{"compound": "V2WMoSe8", "space_group": "P-6m2, #187", "system": "on the lattice of V2WMoS8", "method": "LDA+U", "magnetization M [Bohr magnetons per atom]": 0.16}
{"compound": "Ba2LiScO4", "space_group": "P4/mmm, #123", "system": "+1% biaxial strain in the (001) plane", "method": "MACE-MPA-0 (machine-learned potential)", "average volume per atom [A^3/atom]": 17.9}
{"compound": "NbW3S4Se4", "space_group": "Pm, #6", "method": "PBE+D3(BJ)", "average DOS within approximately ±0.4 eV of the Fermi level [states/eV per atom]": 0.254}
{"compound": "MoWS4", "space_group": "P-6m2, #187", "system": "+2% biaxial strain in the (0001) plane, other dimensions held", "method": "GFN1-xTB (tight binding)", "remark": "doubtful: it relaxed to a cell whose proportions differ from the given one's by over 8%; without LO-TO splitting", "highest phonon wavenumber at q = 0 (without LO–TO splitting) [cm⁻¹]": 430}
{"compound": "TaWS3Te", "space_group": "P3m1, #156", "method": "PBEsol", "remark": "doubtful: it includes the strain energy of another functional's geometry", "formation energy per atom [eV per atom]": -0.75}
{"compound": "Ce2HfO6", "space_group": "Immm, #71", "system": "+3% uniaxial strain along [100], other dimensions held", "method": "PBEsol", "remark": "doubtful", "effective mass of electrons [m₀]": 5.96}
{"compound": "SnMo2ReS8", "space_group": "P3m1, #156", "method": "LDA", "remark": "doubtful: it includes the strain energy of another functional's geometry", "formation energy per atom [eV per atom]": -0.79}
{"compound": "body-centered cubic Au", "method": "PBE", "average DOS within approximately ±0.2 eV of the Fermi level [states/eV per atom]": 0.294, "average electron speed at the Fermi level [10⁵ m/s]": 13.67}
{"compound": "La2ScV", "space_group": "Pmm2, #25", "method": "LDA", "average DOS within approximately ±0.2 eV of the Fermi level [states/eV per atom]": 1.347, "spin polarization near the Fermi level [%]": -1.43, "maximum local spin moment [μ_B]": 1.561}
{"compound": "Pb2SeTe", "space_group": "R-3m, #166", "method": "PBE", "volumetric mass density [g/cm³]": 7.946, "mean NN distance [angstrom]": 3.157, "cell parameter a [angstrom]": 4.510, "unit cell dimension c [angstrom]": 22.11, "mean Pb-site bond distance (CN = 6) [angstrom]": 3.191}
{"compound": "Ni4Bi3Sb", "space_group": "P-3m1, #164", "system": "P-3m1 order with 50% unlike pairs", "method": "r2SCAN", "remark": "doubtful: it includes the strain energy of another functional's geometry", "formation energy per atom [eV per atom]": -0.05}
{"compound": "NbWTe4", "space_group": "P-6m2, #187", "method": "LDA (VWN)", "average DOS within approximately ±0.2 eV of the Fermi level [states/eV per atom]": 0.579}
{"compound": "PbSnO2S", "space_group": "P4/mmm", "method": "PBEsol", "formation energy per atom [eV per atom]": -0.91}
{"compound": "GeSn3O4", "space_group": "Cm", "method": "rev-vdW-DF2", "computed band gap [eV]": 1.41}
{"compound": "NaFeBO3", "space_group": "C2/c, #15", "method": "PBE+U", "average volume per atom [A^3/atom]": 10.9}
{"compound": "SrCO3", "space_group": "Pnma", "method": "PBE", "effective mass of electrons [m₀]": 0.63}
{"compound": "MoSnS4", "system": "isolated sheet", "method": "LDA", "average DOS within approximately ±0.2 eV of the Fermi level [states/eV per atom]": 0.414}
{"compound": "TiIn2Bi2As", "space_group": "P-6m2, #187", "system": "at 1 GPa", "method": "LDA", "cell parameter a [angstrom]": 4.462, "unit cell dimension c [angstrom]": 10.77, "volumetric mass density [g/cm³]": 6.890, "mean NN distance [angstrom]": 2.653, "mean Ti-site bond distance (CN = 3) [angstrom]": 2.576}
{"compound": "ScAlN2", "space_group": "P4/mmm, #123", "system": "+2% uniaxial strain along [100], other dimensions held", "method": "PBEsol", "E_strain [meV/atom]": 5.378, "applied uniaxial stress (σ > 0 for tension) [GPa]": 9.198}
{"compound": "Ga2Al2Sb3As", "space_group": "C2, #5", "method": "PBE+D3", "effective mass of electrons [m₀]": 0.03}
{"compound": "NbC", "space_group": "P-6m2, #187", "lab value": "NbC (Fm-3m): volume = 11.16 Å³/atom (diffraction)", "method": "PBE", "average volume per atom [A^3/atom]": 11.6}
{"compound": "MnTe", "space_group": "Fm-3m", "lab value": "MnTe (P63/mmc): volume = 25.20 Å³/atom (diffraction)", "method": "LDA", "remark": "not the ground state", "average volume per atom [A^3/atom]": 21.8}
{"compound": "Ru2Ni", "space_group": "C2/m", "system": "-0.5% biaxial strain in the (001) plane", "method": "PBEsol", "average volume per atom [A^3/atom]": 12.4}
{"compound": "Ga4AsPSb2", "space_group": "Pm", "method": "PET-MAD-S 1.6 (machine-learned potential)", "lowest ω_opt(Γ) (< 0 if imaginary) [cm⁻¹]": 62.78}
{"compound": "TiRuO3", "space_group": "R3c, #161", "method": "PET-OMat-S (machine-learned potential)", "lowest ω_opt(Γ) (< 0 if imaginary) [cm⁻¹]": 112.6}
{"compound": "RbKCl2", "space_group": "P4/mmm, #123", "system": "+1.5% uniaxial strain along [100], other dimensions held", "method": "r2SCAN", "lowest ω_opt(Γ) (< 0 if imaginary) [cm⁻¹]": 46.49, "orientationally averaged electronic relative permittivity ε_r,∞": 2.227, "n_avg (long-wavelength limit, mean over directions)": 1.492}
{"compound": "LiIn", "space_group": "Pm-3m, #221", "method": "PBE+D3(BJ)", "remark": "doubtful", "average DOS within approximately ±0.2 eV of the Fermi level [states/eV per atom]": 0.301}
{"compound": "CuTe2Cl", "system": "isolated sheet, +3.6% biaxial strain in its plane", "method": "WC", "E_vac − E_CBM [eV]": 4.16}
{"compound": "GaAl3N4", "space_group": "Pmc2_1, #26", "system": "Pmc21 order with 33% unlike pairs", "method": "PBE", "total energy minus that of the Pmc21 configuration in which 42% of pairs are unlike [meV/atom]": 0.602}
{"compound": "Al2AsSb", "space_group": "R3m, #160", "system": "+1% uniaxial strain along [11-20]", "method": "SevenNet-0 (machine-learned potential)", "lowest ω_opt(Γ) (< 0 if imaginary) [cm⁻¹]": 67.25}
{"compound": "TiGe2", "space_group": "I4/mmm, #139", "method": "MACE-MPA-0 (machine-learned potential)", "formation energy per atom [eV per atom]": -0.29}
{"compound": "SnSiGe2", "space_group": "P3m1, #156", "system": "-1.6% biaxial strain in the (0001) plane", "method": "LDA", "computed band gap [eV]": 0.00}